ZnCdSe<sub>2</sub> (P-4m2, no. 115) / hybrid DFT (HSE06) / calculated smallest direct gap 2.037 eV [measured: ZnCdSe2 (alloy, F-43m): band gap = 2.1 eV (experimental value quoted from Adachi's 2009 compilation)]
AlGa<sub>2</sub>Sb<sub>2</sub>As (P3m1, no. 156) / HSE06@PBE / calculated smallest direct gap 0.828 eV
InBN<sub>2</sub> (P-62m, no. 189) / PBE0@PBE / calculated smallest direct gap 3.039 eV
BiSbTe<sub>3</sub> (Cc, no. 9), 1.5 GPa / DFT (PBE) (remark: doubtful: the gap is so narrow that the bands may be crossed or inverted) / calculated smallest direct gap 0.390 eV
orthorhombic ZrSrO<sub>3</sub> (Pnma, no. 62), under uniaxial strain of +0.75% in the [010] direction / HSEsol / calculated smallest direct gap 5.336 eV
GeF<sub>2</sub> (Fm-3m, no. 225) / DFT (LDA) / calculated smallest direct gap 4.054 eV
SnHfO<sub>4</sub> (Cmmm, no. 65), (001) plane strained biaxially by +1% / DFT (r2SCAN) / calculated smallest direct gap 2.950 eV
Zn<sub>6</sub>CdO<sub>7</sub> (C2/m, no. 12) / hybrid DFT (HSE06) / calculated smallest direct gap 2.265 eV
BeSO4 (I-4), -2% uniaxial strain along [110] / HSE06+D3(BJ) / calculated smallest direct gap 9.267 eV
MoCrO<sub>6</sub>, two-dimensional crystal, strained +1% along both in-plane axes / DFT (PBEsol) / calculated smallest direct gap 1.518 eV
Al<sub>3</sub>GaIn<sub>2</sub>Sb<sub>6</sub> (Cm, no. 8) / DFT (LDA) (remark: doubtful: the gap is so narrow that the bands may be crossed or inverted) / calculated smallest direct gap 0.042 eV
Nb<sub>2</sub>TaAsO<sub>10</sub> (Pm, no. 6), 4 GPa / HSE06@PBE / calculated smallest direct gap 2.442 eV